| compound | space group | case | functional | remark | result | experiment |
|---|---|---|---|---|---|---|
| Zn2SSe | P-4m2 | +0.8% biaxial strain in the (001) plane | DFT-PBEsol | - | lowest zone-center optical phonon frequency (negative if imaginary) 61.85 cm-1; ⟨ε$_{∞}$⟩ 6.757; static refractive index n(0) averaged over directions 2.599; optical anisotropy Δn (n$_{e}$ − n$_{o}$) -0.021 | - |
| Bi1 Hg1 K1 Sr1 | F-43m | - | DFT-PBEsol | - | lowest zone-center optical phonon frequency (negative if imaginary) 39.55 cm-1; optical anisotropy Δn (n$_{e}$ − n$_{o}$) 0.000 | - |
| Ac1 Ag2 B1 S4 | I222 | - | PET-OMat-S (machine-learned potential) | without LO-TO splitting | highest optical phonon frequency at Γ 612 cm-1 | - |
| C1 N1 Ti2 V2 | Imm2 | - | DFT-HSE06 | - | V/N 11.8 Å^3/atom | - |
| vacancy-ordered double perovskite rubidium hexachlorostannate | - | - | DFT-HSE06 | - | theoretical minimum direct band gap 3.887 eV | optical gap = 4.42 eV (powder, diffuse reflectance) |
| Ca1 La1 Lu1 Zn1 | I4/mmm | - | PET-OMat-S (machine-learned potential) | - | V/N 31.1 Å^3/atom | - |
| H4 Mg1 Rb2 | I4/mmm | in the Cs$_{2}$MgH$_{4}$ lattice | r2SCAN-L | - | theoretical VBM–CBM gap 3.42 eV | - |
| Bi3 La3 Se1 Te2 Y3 | Cm | 3 GPa | PET-MAD-S 1.6 (machine-learned potential) | - | V/N 30.3 Å^3/atom | - |